orthorhombic strontium oxide (SrO2) (Cmcm, orthorhombic)
functional: PBEsol
remark: without LO-TO splitting
maximum zone-center phonon frequency (no LO-TO splitting): 898 cm⁻¹
observed: SrO2 (I4/mmm): highest zone-centre phonon 865 cm⁻¹ (powder, Raman)

tetragonal B3N2P (I-4m2, tetragonal), +1.5% biaxial strain in the (110) plane, other dimensions held
functional: GAM
calculated band gap: 1.47 eV

Na3H2At (I4/mmm), -2% biaxial strain in the (001) plane
functional: PBEsol
remark: without LO-TO splitting
maximum zone-center phonon frequency (no LO-TO splitting): 758 cm⁻¹

orthorhombic intermetallic Hf2Pd3Pt3 (Fmmm, orthorhombic)
functional: rSCAN
remark: doubtful: it includes the strain energy of another functional's geometry
excess enthalpy over a mechanical mixture of Pm-3m HfPd3 and Pm-3m HfPt3: -28.52 meV per atom

tetragonal intermetallic MnCo2Ga3 (P4/mmm, tetragonal), -3.6% biaxial strain in the (110) plane
functional: HLE17
N(E) within ~0.2 eV of EF: 0.539 states/eV per atom
spin polarization P close to the Fermi level: -3.06 %
maximum site-projected spin moment: 3.347 Bohr magnetons

Zn6STe5 (C222)
functional: PBEsol
incompressibility: 54 GPa

MgCuO2 (Cmme), +1.5% uniaxial strain along [010]
functional: r²SCAN+D3(BJ)
N(E) within ~0.2 eV of EF: 0.256 states/eV per atom
E_strain: 1.446 meV per atom
σ (uniaxial, tension positive): 3.257 GPa

tetragonal platinum palladium silicide (Pt4Pd3Si) (I4/mmm, tetragonal), +2.25% shear strain between [110] and [001]
functional: HSEsol
N(E) within ~0.2 eV of EF: 0.705 states/eV per atom
E_strain: 1.810 meV per atom
shear stress τ: 1.787 GPa